TlPbPS4 (Pnma): theory against experiment

Volume: measured: 25.05 Å³/atom (293 K, diffraction) | calculated: r2SCAN+rVV10 24.98 Å³/atom
Density: measured: 5.405 g/cm³ (orthorhombic, X-ray density) | calculated: r2SCAN+rVV10 5.42 g/cm³